First-principles data

cadmium arsenide [#142] | RPBE | mean atomic volume: 28 A^3/atom; vs experiment: volume 25.36 Å³/atom (100 K, diffraction)
kagome Bi₅Ti₃Cs | revPBE+D3 | mean atomic volume: 29 A^3/atom
AlZrNi₂ [#225] | LAK | mean atomic volume: 15 A^3/atom
PtTe [#166] | rev-vdW-DF2 | mean atomic volume: 23 A^3/atom; vs experiment: volume 22.65 Å³/atom (diffraction)
Cs2KMnF6 [Fm-3m] | optB86b-vdW | mean atomic volume: 18 A^3/atom
AlB2-type chromium diboride | HSE06+D3 | mean atomic volume: 8 A^3/atom; vs experiment: volume 7.82 Å³/atom (diffraction)
B1 iron(II) oxide | RPBE | mean atomic volume: 10 A^3/atom; vs experiment: volume 10.12 Å³/atom (298 K, diffraction)
TiCo₂Si [#225] | RPBE | mean atomic volume: 12 A^3/atom
aluminum tungstate [#60] | PBE | mean atomic volume: 16 A^3/atom
Ti₃GeC₂ [#194] | OFR2 | mean atomic volume: 12 A^3/atom
alpha-manganese molybdate [#12] | PBE | mean atomic volume: 15 A^3/atom; vs experiment: volume 14.23 Å³/atom (diffraction)
chromium(II) chloride [#58] | revPBE (remark: it relaxed far from the starting structure) | mean atomic volume: 44 A^3/atom; vs experiment: volume 22.88 Å³/atom (diffraction)
delafossite AgInO2 [R-3m] | optB88-vdW | mean atomic volume: 15 A^3/atom; vs experiment: volume 14.63 Å³/atom (diffraction)
delafossite cuprous chromite | vdW-DF2 | mean atomic volume: 12 A^3/atom; vs experiment: volume 10.91 Å³/atom (diffraction)
Ba₄Ge₃S₉Cl₂ [#173] | BLYP | mean atomic volume: 32 A^3/atom; vs experiment: volume 27.96 Å³/atom (293 K, diffraction)
Gd2O3 [Ia-3] | rVV10 | mean atomic volume: 16 A^3/atom; vs experiment: volume 15.70 Å³/atom (diffraction)
chalcopyrite ZnSnP2 [I-42d] | r2SCANh | mean atomic volume: 23 A^3/atom
NiLuC₂ [#38] | BLYP | mean atomic volume: 12 A^3/atom
B27-titanium monoboride | r2SCAN+D3 | mean atomic volume: 10 A^3/atom; vs experiment: volume 10.67 Å³/atom (diffraction)
uranium trisilicide [#221] | MS2 | mean atomic volume: 16 A^3/atom; vs experiment: volume 16.36 Å³/atom (diffraction)
NaSc(SeO3)2 [Pnma] | LDA | mean atomic volume: 13 A^3/atom; vs experiment: volume 14.24 Å³/atom (298 K, diffraction)
barium zinc tungstate [#225] | PBE+U | mean atomic volume: 14 A^3/atom; vs experiment: volume 13.37 Å³/atom (diffraction)
SmCsGeSe₄ [#19] | MS2 | mean atomic volume: 32 A^3/atom; vs experiment: volume 31.04 Å³/atom (298 K, diffraction)
spinel cadmium chromium selenide | PBEsol | mean atomic volume: 22 A^3/atom; vs experiment: volume 22.07 Å³/atom (diffraction)
monoclinic germanium phosphide | r2SCAN+D4 | mean atomic volume: 22 A^3/atom; vs experiment: volume 20.75 Å³/atom (90 K, diffraction)
distorted rutile molybdenum dioxide | MS2 | mean atomic volume: 11 A^3/atom; vs experiment: volume 10.96 Å³/atom (diffraction)
orthopyroxene manganese metagermanate | LAK | mean atomic volume: 13 A^3/atom; vs experiment: volume 12.20 Å³/atom (diffraction)
silicon tetraiodide [#205] | r²SCAN | mean atomic volume: 47 A^3/atom; vs experiment: volume 42.98 Å³/atom (diffraction)
Ni3TeO6 [R3] | PBE+U | mean atomic volume: 11 A^3/atom; vs experiment: volume 10.37 Å³/atom (292 K, diffraction)
L12 Fe3Pt [Pm-3m] | r2SCANh | mean atomic volume: 13 A^3/atom; vs experiment: volume 14.49 Å³/atom (diffraction)
P-phase sodium niobate | vdW-DF-cx | mean atomic volume: 12 A^3/atom; vs experiment: volume 11.88 Å³/atom (diffraction)
chromium monosilicide [#198] | HSEsol | mean atomic volume: 12 A^3/atom; vs experiment: volume 12.33 Å³/atom (diffraction)